Computed values

| crystal | space group | case | functional | cell volume per atom [Å3/atom] | expt. |
|---|---|---|---|---|---|
| LiCa2NS | P4/mmm | - | WC | 17.4 | - |
| Li2InI3 | P-4m2 | at 4 GPa | SevenNet-l3i5 (machine-learned potential) | 29.3 | - |
| BaIn2P2 | R-3m | - | GGA-PBEsol | 27.3 | BaIn2P2 (P21/m): volume = 26.92 Å³/atom (90 K, diffraction) |
| ZnMoO4 | P2/c | -1.5% uniaxial strain along [001] | HSE | 11.0 | unstrained ZnMoO4 (P-1): volume = 14.27 Å³/atom (diffraction) |
| W3VN4 | P3m1 | - | GGA-PBEsol | 11.3 | - |
| Ba2S3 | P-1 | - | TM | 29.4 | - |
| AgAlSnTe4 | I-4 | - | r²SCAN | 34.0 | - |
| Bi3SbS4Br4 | P1 | - | r²SCAN+D3(BJ) | 27.9 | - |
| YGe2 | Fddd | - | PET-OMAD-S (machine-learned potential) | 21.1 | - |
| Ga5AlN4Sb2 | P3m1 | - | GGA-PBEsol | 15.9 | - |
| Ru2RhAl3 | P4/mmm | - | HSE | 13.1 | - |
| MgZnSSe | P-4m2 | +1% biaxial strain in the (001) plane | r²SCAN+D4 | 22.7 | - |